formula	space group	lab value	method	remark	cell volume per atom [Å^3/atom]
fergusonite yttrium orthoniobate	C2/c	volume = 12.22 Å³/atom (diffraction)	SevenNet-0 (machine-learned potential)	-	13
As2GaIn5P4	P1	-	PET-OMAD-S (machine-learned potential)	-	25
MgNiO2	P4/mmm	-	DFT (LDA)	doubtful	9
Br5IRb6	C2/m	-	DFT (PBEsol)	-	35
chalcopyrite zinc germanium diarsenide	-	volume = 22.40 Å³/atom (diffraction)	DFT (PBEsol)	-	22
Na5CuSb2	R-3m	-	SevenNet-0 (machine-learned potential)	-	26
LiSbTe2	P-421m	-	DFT (PBEsol)	-	29
HfTiO4	P21/m	-	DFT (PBEsol)	-	18
Rb2FBr	P4/mbm	-	DFT (PBE)	-	32
N2TaW	Imm2	-	PET-OMat-S (machine-learned potential)	-	11
anatase titanium(IV) oxide	-	volume = 11.36 Å³/atom (diffraction)	r2SCAN+rVV10	-	11
zircon (ZrSiO4)	-	volume = 10.90 Å³/atom (diffraction)	SevenNet-l3i5 (machine-learned potential)	-	11
InSn	Pm-3m	-	DFT (PBE)	-	27
F3LiNa2	P-3m1	-	PET-MAD-S 1.6+D3(BJ) (machine-learned potential)	-	11
HfTi4N5	Immm	-	SevenNet-0 (machine-learned potential)	-	10
B4CoMn	Pmm2	-	DFT (PBEsol)	-	8
CuO (copper monoxide)	P42/mmc	CuO (C2/c): volume = 10.13 Å³/atom (diffraction)	DFT (PBEsol)	-	11
BaSr2Ti3O9	P-3m1	-	rigid-ion Morse (force field)	-	12
LuInO3	R-3	-	DFT (r2SCAN)	-	13
ordered Sn0.5Si0.5O2	C2221	-	DFT (PBE)	-	18
ReTi	Cmmm	ReTi (Pm-3m): volume = 15.16 Å³/atom (diffraction)	DFT (PBE)	-	15
Co3Fe	Pm-3m	-	EAM (force field)	-	11
KCl (muriate of potash)	-	volume = 31.15 Å³/atom (diffraction)	PBE+SOC	-	32
Hf3Se5S	P31m	-	r2SCAN+D3(BJ)	-	25